Formula	Symmetry	System	Method	Remark	Result	lab value
trirutile Ta2VO6	-	-	HISS	not the ground state	computed widest gap near the Fermi level 2.093 eV; computed gap between filled and empty levels 2.093 eV; largest spin moment on one atom 2.363 μB	-
CaLaCo4As4	P4/mmm, tetragonal	-	PBEsol	-	volume 16.2 Å³/atom	-
BaLaAu2Sn2(11-20) surface	P-3m1, trigonal	9.6 Å slab	N12	-	density of states within about 0.2 eV of the Fermi level 0.606 states/eV per atom	-
Ti2Mo3S10	Cm, monoclinic	ultrathin sheet, thickness 1 layer	rev-vdW-DF2	-	ionization energy 6.19 eV	-
Ti2NiAl3	P6_3/mmc, hexagonal	-	PBEsol	doubtful	net moment 0.21 μB/atom	-
Fe2MnSnN	P4/mmm, tetragonal	point defect Ga_Sn, 25% Ga substitution	HSE06	doubtful	net spin moment of the cell 28.76 μB	-
NaFeO2 (sodium ferrite)	Pc, monoclinic	point defect Sn_Fe, 1/8 substitution	r2SCAN	-	net spin moment of the cell 4 μB; largest spin moment on one atom 3.685 μB	-
6R-tantalum diselenide	-	point defect Re_Ta (site 2 of 2), 1/8 substitution	r2SCAN	-	density of states within about 0.4 eV of the Fermi level 0.344 states/eV per atom	-
Ca2CuO3 (dicalcium cuprate)	Immm, orthorhombic	(100) surface plane, 6.5 Å slab	PBEsol	-	computed band gap 0.00 eV	bulk Ca2CuO3 (Immm): band gap 1.7 eV (electron spectroscopy)
K2MgGeS4(100) surface	C2, monoclinic	10.6 Å slab	PBEsol	-	surface energy 0.32 J/m2	-
Nb2VB6	R-3m	-	SevenNet-l3i5 (machine-learned potential)	-	bulk modulus 297 GPa	-
Mg4ZnGa	-	film, in (110) orientation,, roughly 12 Å in thickness, outermost Ga sites occupied by In	HSE06	-	computed band gap 0.00 eV	-
MgCd2Hg2Te5	Cm, monoclinic	point defect Au_Hg (site 1 of 2), 1/6 substitution	PET-MAD-S 1.6 (machine-learned potential)	-	substitution energy 0.77 eV	-
zircon gadolinium vanadate	-	point defect Si_V, 1/6 substitution	HSE06	-	computed widest gap near the Fermi level 3.432 eV; computed gap between filled and empty levels 0.960 eV; net spin moment of the cell 41 μB; largest spin moment on one atom 6.942 μB	-
cubic potassium hexabromoiridate(IV)	-	neutral point defect K_i, periodic cell with 36 atoms	r2SCAN+SOC	-	density of states within about 0.4 eV of the Fermi level 0.371 states/eV per atom	-
Ti2IrAl3	P6_3/mmc, hexagonal	point defect Ag_Ir, 1/6 substitution	AM05	-	density of states within about 0.4 eV of the Fermi level 0.980 states/eV per atom; spin polarisation near the Fermi level -0.76 %; largest spin moment on one atom 0.219 μB	-
ZnMoO4 (zinc molybdate)	P2/c, monoclinic	(110) surface plane, 10.8 Å slab	LDA	-	electron affinity 5.86 eV	-
Zr2PtSi2	P4/mbm	-	r2SCAN+SOC	-	density of states within about 0.2 eV of the Fermi level 0.437 states/eV per atom	-
In3Ga2AlAs6	P1, triclinic	point defect Si_As (site 1 of 3), 1/18 substitution	PBEsol	-	substitution energy 1.33 eV	-
HfTiS4	C2/m, monoclinic	-	r2SCAN+rVV10	-	volume 20.9 Å³/atom	-
BaAl2S4 (barium thioaluminate)	-	film, in (100) orientation,, thickness ≈ 8 Å, indices referred to the ordered cell, Te substituted for the outermost S	PBEsol	-	mean distance to the nearest neighbour 2.491 Å; height between the outermost atoms 7.529 Å; distance from a replaced site to the nearest atom of the rest of the film 2.590 Å	-
ZrTiCSe	P6_3mc, hexagonal	neutral point defect Ti_Zr, supercell size: 32 atoms, reference: pure elements	r2SCAN	-	defect formation energy 0.45 eV	-
Au2Cu8Si(100) surface	C2/m, monoclinic	19.0 Å slab	r2SCAN+SOC	doubtful: it includes the strain energy of another functional's geometry	surface energy 1.50 J/m2	-
In2GaN3(10-10) surface	P-3m1, trigonal	5.5 Å slab	TASK	-	work function 5.09 eV	-